Calculations on Na3Ag2F5 (Immm) with PET-MAD-S 1.6 (machine-learned potential) yield a V/N of 13.5 Å3/atom.

Calculations on InSc2BN4 (I-4m2, No. 119) with DFT-PBE yield a V/N of 11.2 Å3/atom.

Calculations on VNi9Ga2 (P4/mmm, No. 123) with DFT-PBE yield a V/N of 11.3 Å3/atom.

Calculations on PtNi4Si5 (P4/mmm, No. 123) with MACE-MPA-0 (machine-learned potential) yield a V/N of 11.8 Å3/atom.

With PET-OMat-S (machine-learned potential), we obtain for V2Ir3Cu3 (P-4m2, No. 115) (15 GPa) a V/N of 12.5 Å3/atom.

With DFT-PBEsol, we obtain for Sr4MgCr3O10 (I-4m2, No. 119) a V/N of 12.6 Å3/atom.

With PBE+D3(BJ), we obtain for trigonal Se (P3221) a V/N of 24.4 Å3/atom. When Se (P3221) is measured, the volume is 27.26 Å³/atom (diffraction).

With PBE+U, we obtain for Eu2FeGa8 (P4/mmm, No. 123) a V/N of 19.9 Å3/atom.

Calculations on Si4C (Cm) (-0.5% biaxial strain in the (0001) plane) with DFT-PBEsol yield a V/N of 15.6 Å3/atom.

With PET-OMat-S (machine-learned potential), we obtain for ordered SiS0.5Se1.5 (C2, No. 5) a V/N of 26.7 Å3/atom.

Calculations on W2MoO9 (Cmmm, No. 65) (-1.2% uniaxial strain parallel to [010]) with DFT-PBEsol yield a V/N of 14.9 Å3/atom.

Calculations on ordered Zr0.25Ti0.75Si0.5Ge0.5 (Pm, No. 6) (-0.5% equibiaxial strain in (001)) with PET-OMat-S (machine-learned potential) yield a V/N of 16.2 Å3/atom.

With DFT-PBEsol, we obtain for LuScTa2O8 (P2) (-1.5% biaxial strain in the (001) plane) a V/N of 11.7 Å3/atom.

Calculations on zirconium monosulfide (ZrS) (P63/mmc, No. 194) with DFT-PBEsol yield a V/N of 17.1 Å3/atom. In experiments on ZrS (P4/nmm), the volume is 19.88 Å³/atom (diffraction).

Calculations on Fe6Co5Ni (Cmmm, No. 65) with CHGNet 0.3.0 (machine-learned potential) (remark: doubtful: it relaxed to a cell whose proportions differ from the given one's by over 8%) yield a V/N of 11.4 Å3/atom.

With DFT-r2SCAN, we obtain for Sc2InHf2N5 (R-3m) a V/N of 13.0 Å3/atom.

With PET-OMAD-S (machine-learned potential), we obtain for low cristobalite (silica) (+2% equibiaxial strain in (110)) a V/N of 15.5 Å3/atom. Measurements on unstrained SiO2 (P41212) find a volume of 14.36 Å³/atom (301 K, diffraction).

With DFT (LDA), we obtain for Pb2SnTiO6 (P4/mmm, No. 123) a V/N of 12.5 Å3/atom.

Calculations on wurtzite InP (P63mc) with r²SCAN+rVV10 yield a V/N of 25.5 Å3/atom. Experiment gives InP (F-43m) a volume of 25.03 Å³/atom (diffraction).

Calculations on In4Si3O12 (I-43d, No. 220) with DFT (LDA) yield a V/N of 11.9 Å3/atom.

With PET-OMAD-S (machine-learned potential), we obtain for ordered Hf0.5Zr2.5Ti2Si3 (Amm2, No. 38) a V/N of 17.0 Å3/atom.

Calculations on Ag2In (P63/mmc, No. 194) with MACE-MPA-0 (machine-learned potential) yield a V/N of 19.8 Å3/atom.

Calculations on indium monoselenide (InSe) (R3m, No. 160) (-0.75% equibiaxial strain in (0001)) with CHGNet 0.3.0+D3(BJ) (machine-learned potential) yield a V/N of 28.9 Å3/atom.

With DFT-PBE, we obtain for FeB-type YNi a V/N of 20.3 Å3/atom. Experiment gives YNi (Pnma) a volume of 20.34 Å³/atom (diffraction).